compound  symmetry  system  method  remark  result  measured
Ga<sub>5</sub>InP<sub>5</sub>Sb  P3m1  ε<sub>biax</sub> = +1.2% in the (0001) plane  r2SCAN meta-GGA  -  cell volume per atom 23 Å³ per atom  -
Al<sub>2</sub>Sc  P6<sub>3</sub>/mmc  -  HSEsol+SOC  -  calculated energy gap 0.0 eV  Al2Sc (C15 (Cu2Mg type), Fd-3m): band gap 0 eV (a metal, no gap)
RhIr<sub>3</sub>  P4/mmm  -  vdW-DF-C09  -  D(E) averaged from about 0.2 eV below to about 0.2 eV above E<sub>F</sub> 1.004 states/eV per atom; mean Fermi velocity ⟨v<sub>F</sub>⟩ 5.649 10⁵ m/s  -
InAgTi<sub>3</sub>Zr<sub>3</sub>  R3  -  DFT-LDA  -  cell volume per atom 18 Å³ per atom  -
Mg2YAs2  P-3m1  -  DFT (PBEsol)  -  D(E) averaged from about 0.2 eV below to about 0.2 eV above E<sub>F</sub> 0.337 states/eV per atom; Hill shear modulus 38.88 GPa; Hill Young's modulus E<sub>H</sub> 98.14 GPa; C<sub>11</sub> 112.0 GPa; C<sub>12</sub> 48.83 GPa; C<sub>13</sub> 46.85 GPa  -
NaKS  P6<sub>3</sub>/mmc  -  MN15-L  -  hole effective mass (harmonic mean over directions) 0.912 m_e  -
ZnMn<sub>3</sub>C  Pm-3m  +2.4% biaxial strain parallel to (110), zero out-of-plane strain  BLYP  -  D(E) averaged from about 0.2 eV below to about 0.2 eV above E<sub>F</sub> 0.784 states/eV per atom; spin polarisation near the Fermi level -36.93 %; maximum spin magnetic moment on a single atom 2.599 μB  unstrained ZnMn3C (Pm-3m): ordered moment 1.3 μB (powder, for Mn, 295 K, neutron diffraction)
Mg<sub>2</sub>SSe  R-3m  at a pressure of 5 GPa  r2SCAN meta-GGA  -  dilatation ΔV/V -5.823 %  -
Hg<sub>2</sub>Cd<sub>3</sub>S<sub>3</sub>Se<sub>2</sub>  R3m  -  r2SCAN meta-GGA  -  conduction-band effective mass 0.05 m_e  -
Ni<sub>2</sub>W  Immm  ε<sub>biax</sub> = +2% in the (001) plane  SevenNet-0 (machine-learned potential)  without LO-TO splitting  top zone-centre optical mode 230 cm⁻¹  -
SnCuAuZr  F-43m  -  r2SCAN meta-GGA  -  cell volume per atom 18 Å³ per atom  -
Ni<sub>4</sub>Sr<sub>3</sub>BaSi<sub>4</sub>  I4mm  ε<sub>biax</sub> = +1.5% in the (100) plane  r2SCAN meta-GGA  without LO-TO splitting  top zone-centre optical mode 355 cm⁻¹  -
ruthenium metal  Fmm2  -  r2SCAN-L  -  cell volume per atom 14 Å³ per atom  Ru (P63/mmc): volume 13.55 Å³/atom (diffraction)
Zn<sub>2</sub>HgMgTeSe<sub>3</sub>  Cm  -  HSE06 hybrid DFT  -  conduction-band effective mass 0.13 m_e  -
PtPd<sub>2</sub>Rh<sub>3</sub>O<sub>6</sub>  C2/m  -  mBEEF  -  D(E) averaged from about 0.4 eV below to about 0.4 eV above E<sub>F</sub> 0.143 states/eV per atom  -
Ag<sub>2</sub>TeF<sub>6</sub>  R-3  -  HSE06+D3(BJ)  -  C<sub>13</sub> 12.91 GPa; C<sub>33</sub> 18.06 GPa; C<sub>44</sub> 5.48 GPa; ν (Hill average) 0.364  -
NiCo<sub>3</sub>  Pm-3m  at a pressure of 4.5 GPa  r2SCAN+SOC  -  magnetic moment per atom 1.5 Bohr magnetons per atom  -
permingeatite (Cu<sub>3</sub>SbSe<sub>4</sub>)  -  -  r2SCAN meta-GGA  -  D(E) averaged from about 0.4 eV below to about 0.4 eV above E<sub>F</sub> 0.333 states/eV per atom  -
HfCaN<sub>2</sub>  R-3m  -  DFT (PBEsol)  -  heat of formation -1.8 eV per atom  -
NaAgLiSb  P63mc  -0.5% biaxial strain in the (0001) plane  PBEsol0  -  cell volume per atom 21 Å³ per atom  -
AgNiY<sub>2</sub>  Amm2  strained +2.25% in shear between [001] and [100]  r2SCAN meta-GGA  -  calculated energy gap 0.0 eV  -
ZrY<sub>2</sub>C<sub>3</sub>  C2/m  -  PET-OMat-S (machine-learned potential)  -  cell volume per atom 15 Å³ per atom  -
LuCaNaH<sub>6</sub>  P-6  at a pressure of 5 GPa  HSE06 hybrid DFT  -  unit-cell edge length a 5.589 angstrom; c 3.329 angstrom; ρ<sub>calc</sub> 4.501 g/cm³; average nearest-neighbor distance 2.144 angstrom; distance from sodium to the closest atom in its first coordination shell 2.151 angstrom; maximum first-shell Na–neighbour separation r<sub>max</sub> 2.151 angstrom  -
TlCr<sub>2</sub>  I4/mmm  -  HSE06 hybrid DFT  -  cell volume per atom 15 Å³ per atom  -
IrNaSeS  Cm  -  SCAN+rVV10  -  cell volume per atom 19 Å³ per atom  -
PtRh<sub>3</sub>  I4/mmm  -  WC  -  D(E) averaged from about 0.2 eV below to about 0.2 eV above E<sub>F</sub> 1.466 states/eV per atom; mean Fermi velocity ⟨v<sub>F</sub>⟩ 4.254 10⁵ m/s  -
Zn<sub>4</sub>OTe<sub>3</sub>  P-43m  -  PET-OMAD-S (machine-learned potential)  without LO-TO splitting  top zone-centre optical mode 342 cm⁻¹  -
Cd<sub>2</sub>RbCsAs<sub>2</sub>  P4mm  -  DFT (PBEsol)  doubtful: the gap is so narrow that the bands may be inverted  hole effective mass (harmonic mean over directions) 0.375 m_e  -
MoTi<sub>3</sub>N<sub>2</sub>  Imma  -  r2SCAN meta-GGA  -  heat of formation -1.2 eV per atom  -
NaSbSe<sub>2</sub>  R-3m  ε<sub>biax</sub> = +0.75% in the (11-20) plane  PBEsol+D3(BJ)  -  calculated energy gap 0.7 eV  unstrained NaSbSe2 (Fm-3m): band gap 1.3 eV (298 K, approximate)
K2CdSiS3Te  Cm  on the lattice of Ag2CdSiS3Te  HSE06 hybrid DFT  -  average nearest-neighbor distance 2.349 angstrom; average distance from the K site to its 4 nearest neighbors 2.875 angstrom  -
CuCsCl<sub>2</sub>  R-3m  -  SCAN0  -  calculated energy gap 5.6 eV  -